Task: estimate the GGA-PBEsol result for tetragonal Sc2ZrRu2Zn2 (space group I4/mmm, No. 139).
Answer: E_f -0.47 eV atom⁻¹

Task: estimate the r²SCAN result for CsHf3N4 (space group P63/mmc).
Answer: E_f -1.55 eV atom⁻¹

Q: What does r²SCAN give for tetragonal Nd2MgGe2 (space group P4/mbm, No. 127)?
A: The E_f is -0.86 eV atom⁻¹.

Q: What does r²SCAN give for monoclinic ZnBe4S5 (space group P2_1, No. 4)?
A: The E_f is -1.16 eV atom⁻¹.

Task: estimate the r²SCAN result for AcB2C (space group R-3m).
Answer: E_f -0.38 eV atom⁻¹

Q: What does r²SCAN give for tetragonal Ru2Ga2Ge (space group I4mm, No. 107)?
A: The E_f is -0.31 eV atom⁻¹.

Q: What does r²SCAN give for rhombohedral Ba2Ag2Te3 (space group R-3m, No. 166)?
A: The E_f is -1.25 eV atom⁻¹.

Task: estimate the r2SCAN+rVV10 result for cubic Ca4CuB3N6 (space group Im-3m, No. 229).
Answer: E_f -1.15 eV atom⁻¹

Task: estimate the optB88-vdW result for rhombohedral CaAl2Te4 (space group R-3m, No. 166).
Answer: E_f -0.79 eV atom⁻¹

Q: What does HSEsol give for triclinic Mg13ZnGe14Sb27P (space group P1, No. 1)?
A: The E_f is -0.11 eV atom⁻¹.

Task: estimate the r²SCAN result for GaSi23 (space group Pm-3n).
Answer: E_f 0.13 eV atom⁻¹

Task: estimate the r²SCAN result for trigonal ScHfO2 (space group P-3m1, No. 164).
Answer: E_f -2.99 eV atom⁻¹

Q: What does r²SCAN give for orthorhombic ZrCoAl2 (space group Cmcm, No. 63)?
A: The E_f is -0.54 eV atom⁻¹.

Task: estimate the r²SCAN result for monoclinic TiAl (space group C2/m, No. 12).
Answer: E_f -0.41 eV atom⁻¹
As measured, TiAl (P4/mmm) has a formation enthalpy of -73 kJ/mol.

Task: estimate the r²SCAN result for rhombohedral Ti16Ta16CuC15N16 (space group R3m, No. 160) (non-spin-polarized).
Answer: E_f -1.17 eV atom⁻¹

Q: What does r²SCAN give for tetragonal SrTb3Sc2Mg2Ge4H3 (space group P4/nmm, No. 129)?
A: The E_f is -0.73 eV atom⁻¹.